DFT results

Calculations on a TiAl4(11-20) slab (space group R-3m) (film 5.9 angstroms in thickness) with DFT (PBE) yield a work function of 3.92 eV.
With DFT-LDA, we obtain for a chalcopyrite cadmium silicon diarsenide(110) slab (space group I-42d) (film 6.3 angstroms in thickness) a computed smallest direct gap of 0.375 eV. In the lab, bulk CdSiAs2 (I-42d) shows a band gap of 1.55 eV.
Calculations on a HfNbNO3(100) slab (space group P2_1) (film 9.9 angstroms in thickness) with PET-OMat-S (machine-learned potential) yield a surface energy of 1.17 J/m².
Calculations on D03-ordered triiron aluminide with r2SCAN meta-GGA yield a density of states within about 0.4 eV of the Fermi level of 0.767 states/eV per atom, a spin polarisation near the Fermi level of -53.72 % and a largest spin moment on one atom of 2.503 μB. In experiments on it, the ordered moment is 2.14 μB (ordered bcc, for Fe, Fe site with eight Fe neighbours).
Calculations on Si7Ge4Sn3 (space group Cm) with DFT (PBE) yield a mean distance from Ge to its 4 nearest neighbours of 2.499 Å.
Calculations on N_{O} (next to 2 Ta) in TaNbO5 (space group Pm) (on 1 of 20 sublattice sites) with r2SCAN meta-GGA (remark: doubtful) yield a largest spin moment on one atom of 0.628 μB.
With DFT (PBE), we obtain for HfZrO4 (space group P21/m) a lattice constant a of 6.380 Å, a lattice constant b of 3.613 Å, a lattice constant c of 6.381 Å, a density of 8.074 g/cm³, a mean distance to the nearest neighbour of 2.075 Å and a β of the conventional cell of 111.1 °.
With EAM (force field), we obtain for neutral Pt_{i} in Pt (platinum) (space group Fm-3m) (pure-element reservoirs, 27-atom supercell) a formation energy of 5.72 eV.
Calculations on Ge7Sn2Si (space group Imm2) with DFT (PBEsol) yield a volume of 24.8 Å³ per atom.
With DFT (PBEsol), we obtain for a MnFe2Co2(010) slab (space group Imm2) (film 6.9 angstroms in thickness) (remark: doubtful) a surface energy of 3.24 J/m².
With revPBE+D3, we obtain for As_{S} in Hg3S2Te (space group C2) (on 1 of 8 sublattice sites) a substitution energy of 1.12 eV.
With DFT (PBE), we obtain for the (110) surface of HfCd (space group P4/nmm) (8.6 Å film) a density of states within about 0.2 eV of the Fermi level of 0.771 states/eV per atom.
Calculations on a gamma-iron disilicide(111) slab (film 15.6 angstroms in thickness) with DFT (PBE) yield a magnetic moment of 0.00 μB per atom.
Calculations on HfZrNbN3 (space group P3m1) with r2SCAN meta-GGA yield a formation energy of -1.66 eV per atom.
Calculations on an In3P2As(100) slab (space group I-4m2) (film 8.5 angstroms in thickness) with DFT (PBE) yield an ionization energy of 5.08 eV.
With DFT-LDA, we obtain for Ge2Sb2S5 (space group Cm) a formation energy of -0.29 eV per atom.